{"formula": "rhombohedral GaGe₃Mn₄", "sg": "R3", "xc": "PBEsol", "magnetic moment [Bohr magnetons per atom]": 0.81}
{"formula": "tetragonal calcium molybdate", "sg": "P4/nbm", "measured": "CaMoO4 (I41/a): formation enthalpy -1545 kJ/mol (298.15 K, solution calorimetry and solubility)", "xc": "r2SCAN", "enthalpy of formation [eV per atom]": -2.75}
{"formula": "monoclinic Ag₂Ni", "sg": "C2/m", "case": "at p = 16 GPa", "xc": "PET-OMat-S (machine-learned potential)", "cell volume per atom [Å^3/atom]": 13.8}
{"formula": "rutile-type tantalum dioxide", "measured": "TaO2 (I41/a): volume 11.31 Å³/atom (diffraction)", "xc": "r²SCAN-L", "cell volume per atom [Å^3/atom]": 11.8}
{"formula": "monoclinic SSe₃Zn₄", "sg": "Pm", "xc": "r2SCAN", "energy relative to the ordered Pmn21 structure [meV per atom]": 3.255}
{"formula": "orthorhombic MnNi₅RhTa", "sg": "Pmmm", "case": "under uniaxial strain of +1.6% in the [010] direction", "xc": "PBEsol+DMFT", "computed E_gap [eV]": 0.00}
{"formula": "rhombohedral Ir₆Nb₄Ta₃", "sg": "R3̄m", "xc": "PBEsol", "cell volume per atom [Å^3/atom]": 16.2}
{"formula": "Sr4In5La", "sg": "P4/mmm", "xc": "SOGGA", "enthalpy of formation [eV per atom]": -0.44}
{"formula": "CuAgCdSiSe2Te2", "sg": "P1", "xc": "r2SCAN", "cell volume per atom [Å^3/atom]": 26.7}
{"formula": "tetragonal CdNi₆Ta", "sg": "P4/mmm", "case": "-3% (001) biaxial strain, out-of-plane dimension fixed", "xc": "BEEF-vdW", "density of states within about 0.2 eV of the Fermi energy [states/eV per atom]": 0.786, "ΔE vs. the undeformed cell [meV per atom]": 30.32, "direction-averaged in-plane stress σip (positive for tension) [GPa]": -13.27}
{"formula": "hexagonal Se₈TaW₃", "sg": "P6̄m2", "case": "under uniaxial strain of +1% in the [112̄0] direction", "xc": "rev-vdW-DF2", "cell volume per atom [Å^3/atom]": 21.1}
{"formula": "cubic xenon", "sg": "Im3̄m", "case": "under +1.2% shear between [001] and [110]", "measured": "unstrained Xe (solid, Fm-3m): band gap 9.33 eV", "xc": "DSH", "computed E_gap [eV]": 10.28}